Computed values

- HP3-silicon disulfide: r2SCAN+D3(BJ)-ATM volume 22 Å³/atom [experimental value: volume 21.34 Å³/atom (diffraction)]
- MgY2SiN4 (I-42m): DFT-LDA electron effective mass 0.30 m_e
- GdAlO3 (gadolinium aluminate) (R-3c): LDA (VWN) largest spin moment on one atom 6.909 μB [experimental value: GdAlO3 (Pnma): ordered moment 6.1 μB (for Gd, below 0.83 of the Néel temperature, neutron diffraction)]
- Mo4CoP (I422), on the lattice of Ta4CoP: r2SCAN+SOC density of states within about 0.2 eV of the Fermi level 1.052 states/eV per atom
- Ti4BN3 (Pm-3m): r2SCAN meta-GGA electron-phonon coupling constant λ 0.632, electrons' mean free path at 300 K 5.655 nm
- TiZr2V (F-43m), on the lattice of TiNb2V: HSE06 hybrid DFT calculated band gap 0.0 eV
- ZrCd2 (Fddd), on the lattice of ZrSn2: r2SCAN meta-GGA density of states within about 0.2 eV of the Fermi level 1.097 states/eV per atom, Drude plasma energy (mean over directions) 3.335 eV, resistivity times mean free path, ρλ (mean over directions) 15.74 10⁻¹⁶ Ω m²
- PbRuTeO6 (P312): LAK (remark: doubtful: it includes the strain energy of another functional's geometry) formation energy -1.4 eV/atom
- LaClBrI (R3m): PET-MAD-S 1.6+D3(BJ) (machine-learned potential) elastic constant C44 8.45 GPa, Poisson's ratio (Hill average) 0.392
- AgSc2AsSe2 (I-4m2), +3% uniaxial strain along [100], other dimensions held: r2SCAN meta-GGA mean distance to the nearest neighbour 2.623 Å, shortest distance from As to its first shell of neighbours 2.657 Å, longest distance from As to its first shell of neighbours 2.667 Å
- Ba3CaSe4 (Cmmm): evGW@r2SCAN calculated band gap 3.6 eV
- PdF4 (palladium tetrafluoride) (Fdd2), +0.8% biaxial strain in the (001) plane: optB88-vdW calculated smallest direct gap 0.865 eV
- Nb6TeSe (Pm-3): DFT (PBEsol) longitudinal speed of sound in a polycrystal 5.700 km/s, transverse speed of sound in a polycrystal 3.092 km/s, elastic Debye temperature 398.0 K
- InScGe2O7 (C2): rVV10 calculated smallest direct gap 2.886 eV
- BaPtSeO6 (P312): PET-OMat-S (machine-learned potential) lowest optical phonon at the zone centre (negative if imaginary) 84.64 cm⁻¹
- SrScAg5 (I-4m2): DFT (PBEsol) (remark: without LO-TO splitting) highest zone-center phonon 234 cm-1